First-principles data

Experimentally, BP (F-43m) has a = 4.538 Å (zincblende, 298 K) and a density of 2.9 g/cm³ (cubic, 298 K). At the PBEsol level, zinc-blende BP shows a unit cell dimension a of 4.527 angstrom, a ρ of 2.990 g/cm^3, an avg. NN distance r_NN of 1.960 angstrom and an average distance from B to its 4 nearest neighbors of 1.960 angstrom.
According to PBEsol, Bi_Ge (site 2 of 3) in Ge3Si5 in R3m (1-in-12 replacement) has a unit cell dimension a of 3.924 angstrom, a unit cell dimension c of 38.45 angstrom, a mean dopant–neighbour distance over the 4 closest atoms of 2.650 angstrom and a lattice volume change on a per-atom basis of 1.976 %.
At the PBE level, W2SiGe3 in Amm2 shows a unit cell dimension a of 4.688 angstrom, a length of lattice vector b of 4.689 angstrom, a unit cell dimension c of 8.183 angstrom, a ρ of 11.33 g/cm^3, an avg. NN distance r_NN of 2.673 angstrom and a minimum distance between any two atoms of 2.651 angstrom.
At the PBEsol level, ZrSe2 in Pca21 shows a unit cell dimension a of 6.674 angstrom, a length of lattice vector b of 6.336 angstrom and a unit cell dimension c of 6.381 angstrom.
At the r2SCAN level, Sb_Si in Ti2SiGe in Pmma (x_Sb = 25%) shows a unit cell dimension a of 6.335 angstrom, a length of lattice vector b of 3.650 angstrom, a unit cell dimension c of 6.286 angstrom, a mean dopant–neighbour distance over the 6 closest atoms of 2.742 angstrom and a lattice volume change on a per-atom basis of 3.744 %.
According to PBE, Cu_Ni in LaIrNiAs2 in Cmme (1-in-6 replacement) has a unit cell dimension a of 6.168 angstrom, a length of lattice vector b of 6.173 angstrom, a unit cell dimension c of 9.747 angstrom, a mean dopant–neighbour distance over the 4 closest atoms of 2.542 angstrom and a lattice volume change on a per-atom basis of 0.546 %.
At the PBE level, Pb substituting for Ag (11-fold site) in Ag2CuSn in P21/m (under -1.2% of biaxial strain in the (001) plane (on the ordered crystal's own axes), 25% Pb) shows a unit cell dimension a of 4.931 angstrom, a length of lattice vector b of 4.604 angstrom, a unit cell dimension c of 7.260 angstrom, a mean dopant–neighbour distance over the 11 closest atoms of 3.207 angstrom and a lattice volume change on a per-atom basis of 13.58 %.
According to PBE, Fe5Co in P-3m1 (under -0.8% of biaxial strain in the (0001) plane ({111} on the underlying cubic axes)) has a unit cell dimension a of 2.466 angstrom and a unit cell dimension c of 12.31 angstrom.
At the r2SCAN level, CaHgGeSb2 in P-6m2 shows a unit cell dimension a of 4.547 angstrom and a unit cell dimension c of 17.18 angstrom.
According to PBE, HfSiC2 in P3m1 has a unit cell dimension a of 3.321 angstrom and a unit cell dimension c of 16.74 angstrom.
According to r2SCAN+D3(BJ), Sb substituting for S (site 2 of 3) in PtSeS in P3m1 (8.33% Sb) has a unit cell dimension a of 3.665 angstrom, a unit cell dimension c of 15.13 angstrom, a mean dopant–neighbour distance over the 3 closest atoms of 2.633 angstrom and a lattice volume change on a per-atom basis of -1.344 %.
At the PBE+D3(BJ) level, Ta substituting for Ti in TiSnS4 in P3m1 (1 in 4) shows a unit cell dimension a of 3.520 angstrom, a unit cell dimension c of 11.56 angstrom, a mean dopant–neighbour distance over the 6 closest atoms of 2.472 angstrom and a lattice volume change on a per-atom basis of 0.133 %.
According to r2SCAN, ScGaAlInO6 in R3 has a unit cell dimension a of 5.159 angstrom and a unit cell dimension c of 13.54 angstrom.
According to rev-vdW-DF2, HfMoSe3Te in P3m1 has a unit cell dimension a of 3.480 angstrom and a unit cell dimension c of 13.43 angstrom.
At the PBEsol level, SnGe2SiO8 in Imm2 shows a unit cell dimension a of 6.253 angstrom, a length of lattice vector b of 6.371 angstrom, a unit cell dimension c of 5.852 angstrom, a ρ of 5.984 g/cm^3, an avg. NN distance r_NN of 1.849 angstrom and an average distance from Ge to its 6 nearest neighbors of 1.912 angstrom.
According to PBE, GaAl2As3 in P3m1 has a unit cell dimension a of 4.054 angstrom and a unit cell dimension c of 20.00 angstrom.
According to PBE, Cl substituting for O (2-fold site) in PbTiO3 in Cmm2 (under -2.4% of biaxial strain in the (110) plane, 1 in 24) has a unit cell dimension a of 5.298 angstrom, a length of lattice vector b of 5.632 angstrom, a unit cell dimension c of 4.637 angstrom, a mean dopant–neighbour distance over the 2 closest atoms of 2.366 angstrom and a lattice volume change on a per-atom basis of 2.377 %.
In experiments on Al2SiO5 (Pnma), a = 7.675, b = 5.775, c = 7.486 Å (diffraction, on the paper's own axes). According to PBEsol, sillimanite (Al2SiO5) has a unit cell dimension a of 7.693 angstrom, a length of lattice vector b of 5.790 angstrom and a unit cell dimension c of 7.518 angstrom.
According to r2SCAN, C_N in In2NP in R3m (1-in-7 replacement) has a unit cell dimension a of 3.815 angstrom, a unit cell dimension c of 19.40 angstrom, a mean dopant–neighbour distance over the 4 closest atoms of 2.235 angstrom and a lattice volume change on a per-atom basis of -0.113 %.
At the PBEsol level, ZnSnCTe in R3m shows a unit cell dimension a of 3.810 angstrom and a unit cell dimension c of 20.11 angstrom.
At the PBE level, Ga_Fe in FeCoNi in I4mm (1-in-9 replacement) shows a unit cell dimension a of 2.496 angstrom, a unit cell dimension c of 10.82 angstrom, a mean dopant–neighbour distance over the 12 closest atoms of 2.552 angstrom and a lattice volume change on a per-atom basis of 0.267 %.
At the rev-vdW-DF2 level, Bi_W (site 1 of 3) in W3MoSSe7 in P3m1 (x_Bi = 11.1%) shows a unit cell dimension a of 3.358 angstrom, a unit cell dimension c of 25.76 angstrom, a mean dopant–neighbour distance over the 6 closest atoms of 2.784 angstrom and a lattice volume change on a per-atom basis of 3.594 %.
According to PBEsol, a vanadium dopant on a zirconium site (site 1 of 2) in HfZr3O8 in Pmm2 (1-in-6 replacement) has a unit cell dimension a of 3.499 angstrom, a length of lattice vector b of 7.239 angstrom, a unit cell dimension c of 5.187 angstrom, a mean dopant–neighbour distance over the 4 closest atoms of 1.853 angstrom and a lattice volume change on a per-atom basis of -0.630 %.
According to PBE+D3(BJ), Nb substituting for W (next to 6 S) in W2Mo2S7Te in P3m1 (1 in 6) has a unit cell dimension a of 3.207 angstrom, a unit cell dimension c of 24.42 angstrom, a mean dopant–neighbour distance over the 6 closest atoms of 2.449 angstrom and a lattice volume change on a per-atom basis of 0.275 %.